Calculated properties

Q: What does HSE06 give for ordered Mg0.5Cd0.25Zn0.25Se (R3m)?
A: The calculated smallest direct gap is 1.404 eV.

Q: What does GW (G0W0@HSE06) give for bulk Janus 3R-MoSSe (biaxial ε∥ = -1.5%, (0001) plane)?
A: The calculated smallest direct gap is 2.347 eV.

Q: What does HSE03 give for Ca3Zn5O8 (P3m1)?
A: The calculated smallest direct gap is 2.444 eV.

Q: What does BEEF-vdW give for BeZn4S5 (I-4m2) (+2.4% biaxial strain in the (001) plane)?
A: The calculated smallest direct gap is 2.432 eV.

Q: What does WC give for KNaLi2S2 (P4mm)?
A: The calculated smallest direct gap is 2.726 eV.

Q: What does HISS give for Pb7Se4Te3 (R3m)?
A: The calculated smallest direct gap is 1.002 eV.

As measured, LiO (P63/mmc) at ambient pressure has an optical gap of 3.0 eV (powder, 295 K, UV/Vis diffuse reflectance).
Q: What does HSE06 give for LiO (lithium peroxide) (C2/m) (under an applied pressure of 6 GPa)?
A: The calculated smallest direct gap is 5.352 eV.

Task: estimate the OFR2 result for CsKPbF6 (P3m1) (-2% biaxial strain in the (0001) plane).
Answer: calculated smallest direct gap 3.732 eV

Task: estimate the GW (G0W0@HSE06) result for Rb2AuAgSe2 (C2/m).
Answer: calculated smallest direct gap 3.123 eV

Task: estimate the r²SCANh result for RbLaIn2Cl6 (R3) (+1.6% biaxial strain in the (10-10) plane, other dimensions held).
Answer: calculated smallest direct gap 4.683 eV

Measurements on unstrained GaN (wurtzite, P63mc) find a band gap of 3.39 eV (298 K).
Q: What does WC give for rock-salt GaN (Fm-3m) (+2% uniaxial strain along [001])?
A: The calculated smallest direct gap is 2.509 eV.

Q: What does evGW0@PBEsol give for HfS2 (hafnium disulfide) (R-3m) (under an applied pressure of 1.5 GPa)?
A: The calculated smallest direct gap is 3.088 eV.

Q: What does TASK give for ordered In0.25Al0.75P (P3m1)?
A: The calculated smallest direct gap is 2.950 eV.

Task: estimate the WC result for ZnSnSe2 (Cm).
Answer: calculated smallest direct gap 1.376 eV

Experiment gives unstrained InP (cubic (-43m), F-43m) a band gap of 1.35 eV.
Task: estimate the r²SCAN+D3(BJ)-ATM result for zinc-blende InP (F-43m) (+2.4% uniaxial strain along [110], other dimensions held).
Answer: calculated smallest direct gap 0.888 eV

Q: What does HSE06 give for ZnGePAs (I212121)?
A: The calculated smallest direct gap is 1.712 eV.

Task: estimate the ωB97X result for ordered HgSe0.5Te0.5 (Pmm2) (in the Cd2SeTe lattice) (remark: doubtful: the run may have ended in a false, metastable or unconverged electronic or spin state).
Answer: calculated smallest direct gap 1.406 eV

Q: What does PBEsol give for HfSiC2 (P3m1) (uniaxially strained by -0.5% along [0001])?
A: The calculated smallest direct gap is 1.402 eV.

Task: estimate the HSE06 result for AgInSrSe3 (Cmcm).
Answer: calculated smallest direct gap 0.916 eV and hole mass (harmonic mean over directions) 0.627 m_e

Task: estimate the HSE06+D3 result for O1-nickel dioxide (P-3m1) (sheared by +4.5% between the [11-20] and [0001] axes).
Answer: calculated smallest direct gap 2.815 eV, energy relative to the unstrained cell 0.344 meV/atom and shear stress 0.252 GPa

Q: What does LDA give for SnAg3F7 (Cm)?
A: The calculated smallest direct gap is 0.495 eV.

Q: What does LDA (VWN) give for LuOI (lutetium oxyiodide) (P4/nmm) (in the LaOI lattice)?
A: The calculated smallest direct gap is 2.796 eV.

Task: estimate the DD-RSH-CAM result for ordered ZrTa0.5Nb2.5O6 (P1).
Answer: calculated smallest direct gap 2.597 eV

Q: What does r2SCAN give for CuKCl2 (I-42d)?
A: The calculated smallest direct gap is 1.813 eV.

Q: What does DD-r²SCANH give for K2BeGeTe4 (I-4)?
A: The calculated smallest direct gap is 2.397 eV.

In experiments on HgS (F-43m), the optical gap is 0.54 eV (film, absorption edge from transmission and reflection).
Task: estimate the LDA+SOC result for zincblende mercury sulfide (+3% biaxial strain in (001), no Poisson relaxation) (remark: doubtful: the gap is so narrow that the bands may be crossed or inverted).
Answer: calculated smallest direct gap 0.056 eV

Task: estimate the SCAN0 result for InCdScO4 (R3m).
Answer: calculated smallest direct gap 3.681 eV

Q: What does PBEsol+U give for AgZnPO4 (silver zinc phosphate) (I-4) (biaxial ε∥ = -0.8%, (001) plane)?
A: The calculated smallest direct gap is 2.286 eV.

Task: estimate the MS2 result for Al6P5As (P3m1).
Answer: calculated smallest direct gap 2.602 eV

Task: estimate the HSE03+SOC result for Cs2KRbSe2 (P-4m2) (on the lattice of Cs2KRbTe2).
Answer: calculated smallest direct gap 2.009 eV

Task: estimate the WC result for Ca6Se3S2 (C2/m).
Answer: calculated smallest direct gap 0.272 eV

Task: estimate the r²SCAN+rVV10 result for Al3In3P5N (P3m1) (remark: doubtful: the gap is so narrow that the bands may be crossed or inverted).
Answer: calculated smallest direct gap 0.038 eV